First-principles data

According to r²SCAN, LiAl2PS2 (No. 58) has a cell volume per atom of 20.3 Å³ per atom.

According to r²SCANh, CaSnSe2 (No. 141) has a cell volume per atom of 26.9 Å³ per atom.

At the r²SCAN level, Ti3Ni2Ga (Fd-3m) shows a cell volume per atom of 14.2 Å³ per atom.

At the r²SCAN level, Hf3GeN (No. 63) shows a cell volume per atom of 16.1 Å³ per atom.

At the r²SCAN+rVV10 level, MgGa2SnAs4 (No. 121) shows a cell volume per atom of 24.8 Å³ per atom.

At the r²SCAN level, Sc2SbTe (No. 166) shows a cell volume per atom of 25.6 Å³ per atom.

According to r²SCAN, Se2S (C2) has a cell volume per atom of 28.6 Å³ per atom.

At the r²SCAN level, CoSc3O6 (No. 148) shows a cell volume per atom of 11.0 Å³ per atom.

At the r²SCAN0 level, Rb2PbF6 (No. 164) shows a cell volume per atom of 17.2 Å³ per atom.

According to r²SCAN, NaSrLaZn3O6 (P212121) has a cell volume per atom of 13.3 Å³ per atom.

According to r²SCAN, Mn10FeGe9N20 (No. 82) has a cell volume per atom of 11.7 Å³ per atom.

At the r²SCAN level, Zr6N5 (No. 139) shows a cell volume per atom of 13.2 Å³ per atom.

According to r²SCAN, Lu6Th2V5Re3B32 (Pm) has a cell volume per atom of 10.1 Å³ per atom.

As measured, AgCuO2 (R-3m) has a volume of 12.39 Å³/atom (diffraction). At the r²SCAN+U level, AgCuO2 (No. 194) shows a cell volume per atom of 11.7 Å³ per atom.

According to r²SCAN+rVV10, CsBaSb (No. 62) has a cell volume per atom of 47.3 Å³ per atom.

When HgSe (F-43m) is measured, the volume is 28.15 Å³/atom (diffraction). At the r²SCAN+rVV10 level, rock salt HgSe shows a cell volume per atom of 23.2 Å³ per atom.